Calculated properties

crystal, symmetry, case, theory, volume [Å³ per atom], expt.
2H-carborundum, -, (101̄0) in-plane biaxial strain of +1.5%, PBEsol+D3(BJ), 10.5, unstrained SiC (P63mc): volume 10.34 Å³/atom (diffraction)
aluminium arsenide, P6₃/mmc, -, PBE, 22.6, AlAs (F-43m): volume 22.67 Å³/atom (diffraction)
ordered W₀.₇₅Mo₀.₂₅Se₀.₇₅Te₁.₂₅, Pm, -0.8% [010] uniaxial strain, r²SCAN+D3(BJ), 24.1, -
rutile GeO2, P42/mnm, at 5 GPa, PET-OMat-S (machine-learned potential), 9.5, GeO2 (P42/mnm) at ambient pressure: volume 9.21 Å³/atom (diffraction)
Zn2SeTe, P3m1, at 2 GPa, PW91, 25.4, -
Al3GaSb2As2, Fmm2, -, PET-OMAD-S (machine-learned potential), 25.8, -
1T-niobium(IV) selenide, P3̄m1, (0001) in-plane biaxial strain of -1%, PBE+D3(BJ), 20.4, unstrained NbSe2 (P-6m2): volume 21.56 Å³/atom (diffraction)
Nb-V compound Nb₇V, P2/m, -, PBEsol, 17.0, -
ordered Si₀.₅Ge₀.₅, Imm2, +1.6% [100] uniaxial strain, Tersoff (force field), 21.5, -
hafnium tantalum nitride (HfTaN₂), P6̄m2, pressurized to 4 GPa, SevenNet-0 (machine-learned potential), 11.0, -
cesium lead tin bromide (Cs₂PbSnBr₆), Fm3̄m, +1.6% [001] uniaxial strain, r2SCAN, 41.2, -
ScInGaAlS₆, R3, -, PBE, 20.1, -
AgAlB₄C₄, P2/m, -, PBE, 9.7, -
InGa7Se7S, P3m1, +1% uniaxial strain along [11-20], SevenNet-0+D3(BJ) (machine-learned potential), 25.1, -
Al₂NP, R3̄m, -, PBE+D3(BJ), 11.7, -
HfTi3O8, Cmmm, +4.5% biaxial strain in the (010) plane, PET-OMat-S (machine-learned potential), 12.1, -